With diffusion Monte Carlo on cohesion (with LDA's fixed nodes), we obtain for B1 magnesium sulfide a cohesive energy E$_{coh}$ from diffusion quantum Monte Carlo of 3.92 eV/atom. When MgS (Fm-3m) is measured, the cohesive energy is 185 kcal/mol, or 4.01 eV per atom (six-coordinate structure).

With r2SCAN+U, we obtain for potassium ferrite (#71) a maximum magnetic moment on an individual atom of 3.69 μB, a μ$_{0M}$ of 0.00 T and a min(E$_{non}$-FM) − E$_{FM}$ of -176 meV per magnetic atom. Measurements on KFeO2 (Pbca) find an ordered moment of 3.91 μB (for Fe).

Calculations on Co$_{2}$WAl (#225) with r2SCAN yield a bulk modulus B of 234 GPa.

With r2SCAN+rVV10, we obtain for the (001) surface of ordered Mg$_{0.5}$Cd$_{0.5}$S (#115) a surface energy per unit area of 0.80 J m-2.

Calculations on AgCrO$_{4}$ (#2) with HSE06 (remark: the magnetic order is undecided) yield a magnetic moment of 0.00 Bohr magnetons per atom.

Calculations on Y2CrSbO7 (Imma) with HSE06 yield a calculated bandgap of 3.59 eV.

Calculations on MgZn$_{2}$Te$_{3}$ (#9) with r2SCAN yield a ΔE$_{f}$ of -0.72 eV/atom.

With r2SCAN, we obtain for MgCoZn (#74) a modulus of rigidity of 55 GPa and an E-modulus of 139 GPa.

Calculations on Fe$_{3}$Ir$_{8}$ (#12) with r2SCAN+rVV10 yield a ΔE$_{f}$ of -0.09 eV/atom.

With r2SCAN, we obtain for Fe4CoAl2 (R-3m) a volume per atom of 12.0 Å³/atom.

Calculations on Li$_{2}$InO$_{2}$F (#59) with derived from VASP (r2SCAN) and from the RPA on formation and cohesion (on r2SCAN's orbitals) yield a RPA formation energy minus that of the density functional of -0.007 eV/atom.

With PBEsol, we obtain for Hf$_{2}$ZrC$_{2}$ (#166) (compare: mixture) a DFT energy gap at the PBEsol level of 0.00 eV.

With the RPA on formation and cohesion (on r2SCAN's orbitals), we obtain for zinc-blende CdSe (F-43m) a RPA atomization energy per atom of 2.42 eV/atom and an ACFDT-RPA formation energy of -0.73 eV/atom. In experiments on CdSe (P63mc), the cohesive energy is 108.8 kcal/mol (atomization energy per formula unit) and the formation enthalpy is -136.4 kJ/mol.

With HSE06, we obtain for half-Heusler ZrNiPb a calculated smallest direct gap of 1.24 eV.

With r2SCAN, we obtain for Lu2MnSn2 (C2/m) a volume per atom of 23.5 Å³/atom.

With r2SCAN+U+rVV10, we obtain for Sr4CuMn2O9 (P1) (remark: the magnetic order is undecided) a magnetic moment of 0.06 Bohr magnetons per atom.